Compound & Symmetry & System & expt. & Method & Remark & Result \\
\hline
GaCl₃ & P1̄, #2 & 1.5 GPa & GaCl3 (triclinic, P-1) at ambient pressure: density 2.47 g/cm³ & r2SCAN+D3(BJ) & - & length of lattice vector b 6.246 Å; c 6.332 Å; mass per unit volume 3.005 g/cm3; volume change -15.95 % \\
SnCd₃Se₂Te₂ & R3m, #160 & cell parameters taken from SnGe₃Se₂Te₂ & - & r2SCAN+rVV10 & - & electronic DOS in a window of about ±0.2 eV centered on the Fermi energy 0.149 states/eV per atom \\
Y₂ZrO₃ & I4/mmm, #139 & - & - & DFT (r2SCAN) & doubtful & electronic DOS in a window of about ±0.2 eV centered on the Fermi energy 0.292 states/eV per atom \\
Rb₄I₃BrF₄ & Amm2, #38 & under uniaxial strain of +1% in the [001] direction & - & hybrid DFT (HSE06) & - & computed electronic band gap 2.58 eV \\
HfSnS₄ & P3m1, #156 & -1.5% biaxial strain parallel to (0001) & - & HSE06+D3(BJ) & - & computed electronic band gap 1.87 eV \\
MnP-type PtGe & Pnma, #62 & - & volume 16.14 Å³/atom (diffraction) & PET-MAD-S 1.6 (machine-learned potential) & - & atomic volume 16.4 Å^3/atom \\
Sc₃GaO & Pm3̄m, #221 & cell parameters taken from Sc₃AlO & - & DFT (r2SCAN) & - & average nearest-neighbour interatomic distance 2.372 Å; Ga-site bond length averaged over the 12 nearest neighbours 3.098 Å \\
Co2MnNiB2 & Fmm2 & - & - & r2SCAN+rVV10 & - & net spin moment 1.08 Bohr magnetons per atom \\
Pb2HfO4 & P42/mbc & - & - & MACE-MPA-0 (machine-learned potential) & - & modulus of rigidity (Hill average) 12.89 GPa; aggregate Young's modulus Y (VRH) 35.65 GPa; single-crystal elastic constant C11 54.07 GPa; single-crystal elastic constant C12 53.17 GPa; single-crystal elastic constant C13 29.19 GPa; single-crystal elastic constant C33 140.8 GPa \\
InAlN2 & P3m1 & +1.5% uniaxial strain along [0001] & - & LAK & - & atomic volume 13.4 Å^3/atom \\
BeZn3Te4 & P-4m2 & - & - & evGW@r2SCAN & - & computed electronic band gap 3.12 eV \\
SrGaPO & P3m1, #156 & cell parameters taken from BaGaPO & - & SCAN & - & computed smallest valence-to-conduction band gap at the same k-point 1.839 eV \\
V₂MoCo₉ & P3̄m1, #164 & - & - & DFT (r2SCAN) & - & atomic volume 10.7 Å^3/atom \\
Ga₂Al₂BN₅ & R3m, #160 & - & - & PET-OMAD-S (machine-learned potential) & - & K0 207 GPa \\
CuAlS2 & P-4m2 & - & - & DFT (r2SCAN) & - & κl,avg (300 K) 10.77 W m-1 K-1; lattice thermal conductivity perpendicular to the c axis at 300 K 12.07 W m-1 K-1; average lattice thermal conductivity of the isotopically pure crystal at 300 K 10.84 W m-1 K-1 \\
In₅NP₃As & Imm2, #44 & - & - & GFN1-xTB (tight binding) & - & lowest optical phonon frequency at Γ (imaginary shown as negative) 26.70 1/cm \\
RbPdO₆Br & P312, #149 & - & - & mBEEF & doubtful & mh* (harmonic average over directions) 4.210 m0 \\
ordered Mg₀.₂Cd₀.₈Se₀.₆S₀.₄ & C2, #5 & - & - & vdW-DF3-opt2 & - & atomic volume 26.9 Å^3/atom \\
BeCu₂BrCl₃ & Cm, #8 & -2.4% biaxial strain parallel to (010) & - & DFT-PBEsol & - & strain energy 4.046 meV per atom; mean in-plane stress (negative in compression) -1.349 GPa \\
ScAgAu & I4mm, #107 & - & - & hybrid DFT (HSE06) & without LO-TO splitting & highest Γ-point phonon frequency 217 1/cm \\
Cs2BrClF2 & I4mm & - & - & DFT (LDA) & - & atomic volume 25.8 Å^3/atom \\
ordered AlAs₀.₅Sb₀.₅ & P4̄m2, #115 & - & - & DFT-PBEsol & - & computed electronic band gap 0.63 eV \\
Ca2AgMg & Amm2 & - & - & SevenNet-l3i5 (machine-learned potential) & - & modulus of rigidity (Hill average) 8.97 GPa; aggregate Young's modulus Y (VRH) 24.38 GPa; Poisson's ratio (Voigt–Reuss–Hill average) 0.359; polycrystalline longitudinal sound velocity 3.705 km/s; shear sound speed (polycrystalline) 1.738 km/s; Debye temperature (elastic) 188.1 K \\
Ti2TaVC2 & Cm & - & - & MS-PBEl & - & computed electronic band gap 0.00 eV \\